DFT results

calcite-type chromium(III) borate, AFM, alternating (0001) planes / PBEsol / volume: 8.5 A^3/atom [experiment: CrBO3 (R-3c): volume 8.59 Å³/atom (diffraction)]
GeSi3C3Sn (P3m1, No. 156) / r2SCAN+rVV10 / volume: 14.0 A^3/atom
alpha-Sn (Fd-3m) / PET-OMat-S (machine-learned potential) / volume: 36.8 A^3/atom [experiment: volume 34.19 Å³/atom (diffraction)]
MgAl (Imma, No. 74) / MS2 / volume: 19.0 A^3/atom
rock-salt strontia / PBE / volume: 17.4 A^3/atom [experiment: volume 17.01 Å³/atom (diffraction)]
Sr2CaOsO6 (Fm-3m) / PBEsol / volume: 13.8 A^3/atom
Si2GeO6 (C222, No. 21), under uniaxial strain of +2% in the [100] direction / PBEsol+D3 / volume: 14.6 A^3/atom
Hf2TiSe6 (R-3), +2.4% uniaxial strain along [11-20] / PBE+D3(BJ) / volume: 23.4 A^3/atom
disodium disilicate (P4/mmm, No. 123), biaxially strained by -0.5% in the (100) plane / MACE-MPA-0+D3(BJ) (machine-learned potential) / volume: 9.6 A^3/atom [experiment: unstrained Na2Si2O5 (P21/c): volume 13.64 Å³/atom (diffraction)]
MgZnSe2 (Pmc2_1, No. 26) / PBE / volume: 25.3 A^3/atom
CuZn2InSe4 (I-42m), at 2 GPa / PET-MAD-S 1.6+D3(BJ) (machine-learned potential) / volume: 22.5 A^3/atom
Ni2AsSb (P-6m2), at 4 GPa / SCAN / volume: 14.9 A^3/atom
CdZn4S5 (R3m, No. 160), biaxially strained by +1.2% in the (10-10) plane / PBE / volume: 21.2 A^3/atom
Sn2Ge3Si3 (Cm, No. 8), under uniaxial strain of -1.2% in the [100] direction / PET-MAD-S 1.6 (machine-learned potential) / volume: 24.4 A^3/atom
CsNaGe2Br6 (Pm, No. 6) / PBEsol / volume: 33.3 A^3/atom
Ga5InAs6 (P3m1, No. 156) / PET-OMat-S (machine-learned potential) / volume: 24.8 A^3/atom